Calculated properties

## nickel tetrafluoride (space group Cmce, no. 64), no spin
r²SCAN+U results
V/N: 11 Å3/atom

## MnScZrF₉ (space group P3m1, no. 156)
DFT-r2SCAN results
V/N: 17 Å3/atom

## titania (space group I4/mmm, no. 139)
DFT-r2SCAN results
V/N: 25 Å3/atom
measured: TiO2 (P42/mnm): volume 10.38 Å³/atom (diffraction)

## MnBe₄Al (space group F4̄3m, no. 216)
DFT-r2SCAN results
V/N: 10 Å3/atom